Relaxed structures from a DFT study of interstitial P in WS2 (P63/mmc)

They can include metastable forms and reference structures, such as a clean host or a free molecule. Learned potentials proposed many of the starting structures, and made any amorphous part.

A periodic cell (PS36W18, charge +1), relaxed in r2SCAN+rVV10 with forces of up to 0.24 eV/Å left:
55
Lattice="9.5115 0 0 4.7557 8.2372 0 0 0 12.4942" pbc="T T T"
S 1.595 0.904 1.404
S 4.757 0.896 1.422
S 7.922 0.901 1.407
S 3.183 3.657 1.423
S 6.335 3.657 1.417
S 9.517 3.662 1.413
S 4.755 6.388 1.42
S 7.935 6.404 1.414
S 11.091 6.397 1.423
W 9.505 1.814 2.946
W 3.177 1.827 2.962
W 6.326 1.817 2.956
W 4.752 4.564 2.983
W 7.913 4.582 2.954
W 11.101 4.571 2.964
W 6.34 7.294 2.957
W 9.51 7.307 2.984
W 12.675 7.301 2.961
S 1.617 0.877 4.453
S 4.762 0.913 4.537
S 7.897 0.889 4.48
S 3.17 3.658 4.543
S 6.346 3.655 4.535
S 9.496 3.709 4.472
S 4.755 6.403 4.536
S 7.923 6.397 4.537
S 11.105 6.397 4.541
S 9.735 1.897 6.39
S 3.147 1.808 8.016
S 6.343 1.811 8.002
S 4.736 4.573 7.997
S 7.924 4.572 8.009
S 11.077 4.572 8.016
S 6.338 7.346 8.02
S 9.494 7.318 8.003
S 12.669 7.34 8.008
P 9.488 1.812 8.278
W 4.753 0.926 9.565
W 7.857 0.873 9.636
W 3.161 3.647 9.562
W 6.328 3.656 9.552
W 9.523 3.746 9.635
W 4.752 6.422 9.558
W 7.904 6.398 9.566
W 11.094 6.407 9.565
W 1.65 0.888 9.654
S 9.495 1.837 11.137
S 6.294 1.852 11.139
S 4.746 4.579 11.088
S 7.876 4.587 11.129
S 11.127 4.596 11.147
S 6.334 7.274 11.146
S 9.499 7.319 11.104
S 12.67 7.273 11.144
S 3.205 1.852 11.159
